Calculated properties

- BeCd₅S₃Te₃ in Cm, no. 8: DFT-r2SCAN lattice constant a 16.08 Å, lattice constant b 4.301 Å, lattice constant c 9.956 Å, density 5.244 g/cm³, mean distance to the nearest neighbour 2.496 Å, β of the conventional cell 105.0 °
- V₂ZrO₆ in Cm, no. 8, moments aligned in the same direction: DFT-PBEsol largest spin moment on one atom 1.117 μB
- MoW₂O₆ in P-31m, no. 162: DFT-r2SCAN volume 11 Å³/atom
- SrYMg4Pt2 in Amm2, +2% uniaxial strain along [100]: DFT-r2SCAN volume 23 Å³/atom
- Au₂SiO₃ in P2₁/m, no. 11: GAM (remark: doubtful: it includes the strain energy of another functional's geometry) formation energy -1.0 eV/atom
- SnCd₂PbSe₄ in Fmmm, no. 69: DFT-PBEsol theoretical band gap 0.0 eV
- copper aluminum ditelluride in I-42d, no. 122: DFT-PBEsol hole mass (harmonic mean over directions) 0.246 m_e
- delta-gallium selenide, +3% [1-100]/[11-20] shear strain: GAM hole mass (harmonic mean over directions) 0.278 m_e [expt.: GaSe (P63mc): hole mass 1.33 m_e (film, 2 layers, in the basal plane, room-temperature ARPES)]
- LaIrH6 in R-3m: r2SCANh volume 9 Å³/atom
- Mg3RuPd2Pb3 in P-62m: DFT-r2SCAN formation energy -0.2 eV/atom
- Al₅InB₂N₈ in P3m1, no. 156: DFT (LDA) (remark: doubtful: it includes the strain energy of another functional's geometry) formation energy -1.1 eV/atom
- carbon diselenide in P-3m1, no. 164: TPSS (remark: doubtful: it includes the strain energy of another functional's geometry) formation energy 1.3 eV/atom
- Ga₄Se₃S in P6₃mc, no. 186, under 3 GPa: HSE06+D3 change in volume -7.006 %
- ZrHf₄Se₁₀, two-dimensional crystal: GLLB-SC theoretical band gap 1.5 eV
- Co₅Fe₃ in Pmmm, no. 47: MACE-MPA-0 (machine-learned potential) shear modulus (Hill average) 89.08 GPa, Young's modulus (Hill average) 233.3 GPa, Poisson's ratio (Hill average) 0.309, longitudinal speed of sound in a polycrystal 6.234 km/s, transverse speed of sound in a polycrystal 3.274 km/s, elastic Debye temperature 482.3 K
- C₆H₆N₂O₂Te in P-1, no. 2: DFT (LDA) theoretical smallest direct gap 2.210 eV
- MoW₂NbS₈ in P3m1, no. 156, +2.4% axial strain in the [1-100] direction: GFN1-xTB (tight binding) (remark: doubtful: it relaxed to a cell whose proportions differ from the given one's by over 8%) theoretical band gap 0.0 eV
- PtCo4Ni3 in P3m1: DFT-r2SCAN elastic constant C13 122.4 GPa, elastic constant C33 373.6 GPa, elastic constant C44 69.46 GPa, largest spin moment on one atom 1.988 μB, Poisson's ratio (Hill average) 0.309, longitudinal speed of sound in a polycrystal 5.583 km/s
- Pd₆ScSb in P4/mmm, no. 123, biaxially strained by +2.4% in the (100) plane: DFT-r2SCAN lattice constant c 4.124 Å, density 10.17 g/cm³, mean distance to the nearest neighbour 2.751 Å, shortest distance from Sb to its first shell of neighbours 2.765 Å, longest distance from Sb to its first shell of neighbours 2.891 Å, strain normal to the (100) plane -1.787 %
- RhCo₄Ir₃ in P4mm, no. 99, under 6 GPa: DFT-r2SCAN density of states within about 0.2 eV of the Fermi level 1.036 states/eV per atom, spin polarisation near the Fermi level -33.34 %, largest spin moment on one atom 2.002 μB
- TaTl₂SCl₅ in I4mm, no. 107: DFT-PBEsol hole mass (harmonic mean over directions) 0.675 m_e
- manganese silicon nitride in P6₃/mmc, no. 194, lattice parameters set to MnCN₂ values: DFT (LDA) magnetic moment 0.8 μB/atom
- Co₃Ag₃Mo₂ in Amm2, no. 38: PET-OMat-S (machine-learned potential) formation energy 0.5 eV/atom
- Ni₅Ir in P-62m, no. 189, under 4 GPa: PBEsol+DMFT largest lasting moment of a d shell in the paramagnet 0.278 μB, largest instantaneous moment of a d shell 1.059 μB, mass enhancement of the quasiparticles 1.725